First-principles data

BaNi5As3 (Cmcm) by DFT (PBE) => calculated gap between occupied and unoccupied bands at the sampled k-points (may overestimate the band gap, reported as 0 below 0.1 eV) 0.00 eV
Cu2ReBr6, two-dimensional structure by DFT-LDA => electron affinity (EA) 5.57 eV
YScTa2O8 (P2), uniaxially strained by -1.5% along [100] by MACE-MPA-0 (machine-learned potential) => volume per atom 12.6 A^3/atom
Li8SnO6 (R-3), at 9 GPa by SCAN (remark: doubtful) => m_h* (harmonic average over directions) 1.950 m₀
L12 Pd3Pt (Pm-3m), on the lattice of Pd3Fe by DFT (PBE) => bulk modulus K 237 GPa
Ta2Al3C4 (P63/mmc) by PET-MAD-S 1.6 (machine-learned potential) => volume per atom 11.1 A^3/atom
CsCl-type NbRu by MACE-MPA-0 (machine-learned potential) => volume per atom 16.1 A^3/atom; vs experiment: volume 16.14 Å³/atom (diffraction)
zirconium orthogermanate (P-4m2) by GW (G0W0 from PBE) => calculated band gap 1.81 eV
In5Ga3Se5S3 (Pm), +3% (001) biaxial strain, out-of-plane dimension fixed by r2SCAN+rVV10 => calculated min. direct gap 0.629 eV
RuIr2Ni (P3m1) by DFT (PBEsol) => calculated band gap 0.00 eV
ZnB2I8 (P-3m1) by HSE06@PBE => calculated min. direct gap 1.117 eV
GeGa2Te4 (R-3m), in the GeSc2Te4 lattice by r2SCAN+D3(BJ) => mean distance to the closest neighbouring atom 2.747 Å, average Ga-site bond length (3 nearest neighbors) 2.690 Å